Calculated properties

Crystal & Space group & System & experiment & Functional & Remark & Mean atomic volume [Å^3/atom] \\
\hline
Al₃BN₄ & P3m1, #156 & under 2 GPa pressure & - & DFT-PBE & - & 9.4 \\
InAlPAs & P3m1, #156 & uniaxial strain ε = +1.5% along [11-20] & - & PET-MAD-S 1.6 (machine-learned potential) & - & 24.5 \\
V2InC & P63/mmc & - & - & LAK & - & 13.7 \\
Pb₂TiSnO₆ & Pmm2, #25 & under biaxial strain of +1.5% in the (001) plane & - & DFT-PBEsol & - & 13.3 \\
Cr₃MnSe₄ & P2/m, #10 & - & - & DFT-PBEsol & not the ground state & 17.3 \\
TaCrC₂ & P4/mmm, #123 & - & - & PET-OMat-S (machine-learned potential) & - & 10.3 \\
rock-salt CaSe & Fm-3m, #225 & - & - & PET-OMat-S (machine-learned potential) & - & 26.6 \\
Ga2AlSb3 & P3m1 & - & - & PBEsol+D3 & - & 28.7 \\
Zr₁₀CrSb₅ & I422, #97 & uniaxial strain ε = -1% along [110] & - & DFT-PBEsol & - & 20.9 \\
Ti₅CoAl₁₀ & P4mm, #99 & - & - & DFT-r2SCAN & - & 15.2 \\
ordered Sn₀.₂Si₀.₈C & P3m1, #156 & uniaxial strain ε = -1% along [1-100] & - & PET-MAD-S 1.6 (machine-learned potential) & - & 11.4 \\
ordered HgSe₀.₅Te₀.₅ & R-3m, #166 & - & - & DFT-PBEsol & - & 25.0 \\
TiRuO₄ & Cmmm, #65 & - & - & DFT-PBEsol & - & 10.4 \\
LuPrSn6 & P4/mmm & - & - & SevenNet-0 (machine-learned potential) & - & 26.7 \\
Mo₄SSe₄Te₃ & P3m1, #156 & under biaxial strain of +1% in the (0001) plane & - & PET-OMat-S+D3(BJ) (machine-learned potential) & - & 21.3 \\
beta-SbO2 & C2/c & - & volume 12.66 Å³/atom (diffraction) & DFT-PBEsol & - & 12.8 \\
α-MoTe₂ & - & under biaxial strain of -2% in the (0001) plane & unstrained MoTe2 (P63/mmc): volume 24.96 Å³/atom (diffraction) & rev-vdW-DF2 & - & 24.6 \\
zinc-blende AlAs & F-43m & -1.5% uniaxial strain along [111] & unstrained AlAs (F-43m): volume 22.67 Å³/atom (diffraction) & DFT-PBEsol & - & 22.7 \\
Li₂AuGe & F-43m, #216 & under 4.5 GPa pressure & Li2AuGe (F-43m) at ambient pressure: volume 14.68 Å³/atom (diffraction) & DFT-PBEsol & - & 13.7 \\
Sc2CO & R-3m & +0.8% biaxial strain in the (0001) plane & - & MACE-MPA-0 (machine-learned potential) & - & 12.2 \\
rock-salt AgF & Fm-3m & +2.4% uniaxial strain along [001] & unstrained AgF (Fm-3m): volume 14.89 Å³/atom (diffraction) & PET-MAD-S 1.6 (machine-learned potential) & - & 15.0 \\
Co₃NiSiGe & Pm, #6 & under biaxial strain of +1.5% in the (010) plane & - & DFT-PBE & - & 11.4 \\
ordered Ta₀.₅Nb₀.₅ & Cmmm, #65 & - & - & DFT-PBEsol & - & 17.6 \\
VCoSi₄ & R-3m, #166 & - & - & SevenNet-l3i5 (machine-learned potential) & - & 13.8 \\